Compound & Symmetry & Case & Theory & Remark & Result & experimental value \\
\hline
W3MoO12 & I4mm & at 6 GPa & HSE06@PBE & - & calculated minimum direct band gap 2.021 eV & - \\
L12 GeNi$_3$ & - & - & PBEsol & - & avg. Fermi velocity v$_F$ 1.632 10⁵ m/s; G$_{VRH}$ 99.02 GPa; Young's modulus (Voigt–Reuss–Hill average) 258.4 GPa; elastic stiffness constant C$_{11}$ 317.6 GPa; elastic stiffness constant C$_{12}$ 172.5 GPa; elastic stiffness constant C$_{44}$ 121.9 GPa & C11 = 263 GPa (single crystal), C12 = 143 GPa (L12), C44 = 103 GPa (single crystal) \\
Co-Ag-Cu compound Co$_5$AgCu$_2$ & Pm, no. 6 & +1.6% biaxial strain in the (100) plane & MACE-MPA-0 (machine-learned potential) & - & ΔE vs. the undeformed cell 4.671 meV per atom; average of the two in-plane principal stresses (tension taken as positive) 3.751 GPa & - \\
cadmium hafnium tin oxide Cd$_4$HfSnO$_8$ & P2/m, no. 10 & - & PBE & - & atomic volume 13.4 Å^3/atom & - \\
ScAl3O6 & Cm & +2.4% biaxial strain in the (100) plane & PBEsol & - & directional harmonic mean hole mass ⟨1/m$_h$*⟩⁻¹ 4.265 m₀; ΔE vs. the undeformed cell 10.33 meV per atom; average of the two in-plane principal stresses (tension taken as positive) 6.686 GPa & - \\
rutile vanadium dioxide & - & - & AM05 & - & DOS within ~0.2 eV of E$_F$ 0.547 states/eV per atom; DOS spin polarization near E$_F$ 83.21 %; largest on-site spin moment 0.802 Bohr magnetons & - \\
open-framework silicon (Si24) & - & - & Stillinger-Weber (force field) & - & G$_{VRH}$ 35.53 GPa; Young's modulus (Voigt–Reuss–Hill average) 93.89 GPa; ν$_H$ 0.321; empirical-model Hv 5.366 GPa; longitudinal acoustic velocity (polycrystalline average) 7.994 km/s; transverse acoustic velocity v$_T$ in polycrystalline form 4.103 km/s & Si (Fd-3m): shear modulus = 66.2 GPa, Young's modulus = 161 GPa (polycrystal, polysilicon), longitudinal speed of sound = 8.97 km/s, transverse speed of sound = 5.34 km/s; Si (amorphous): Poisson's ratio = 0.22 (298 K); Si (cubic, Fd-3m): Knoop hardness = 1150 kgf/mm² (298 K) \\
PbSiS4 & P-4m2 & - & PBE+D3(BJ) & without LO-TO splitting & highest Γ-point phonon frequency 558 1/cm & - \\
barium calcium titanium oxide BaCaTi$_2$O$_6$ & P4/mmm, no. 123 & +3% biaxial strain in the (001) plane & PBEsol & - & lattice parameter a 4.035 angstrom; unit-cell parameter c 7.687 angstrom; D$_{calc}$ 4.897 g/cc; average nearest-neighbour interatomic distance 2.122 angstrom; shortest Ca–neighbor distance in the first coordination shell 2.715 angstrom; maximum distance from Ca to its first-shell neighbors 2.853 angstrom & - \\
YSi2NbO8 & I-4m2 & - & MACE-MPA-0+D3(BJ) (machine-learned potential) & without LO-TO splitting & highest Γ-point phonon frequency 1014 1/cm & - \\
ordered TiSi$_{0.5}$Ge$_{0.5}$ & Pmmm, no. 47 & - & r2SCAN & - & atomic volume 15.2 Å^3/atom & - \\
ferroelectric orthorhombic hafnium oxide & - & +1% uniaxial strain along [100] & CHGNet 0.3.0+D3(BJ) (machine-learned potential) & - & ΔE vs. the undeformed cell 0.867 meV per atom; applied uniaxial stress (σ > 0 for tension) 2.331 GPa & - \\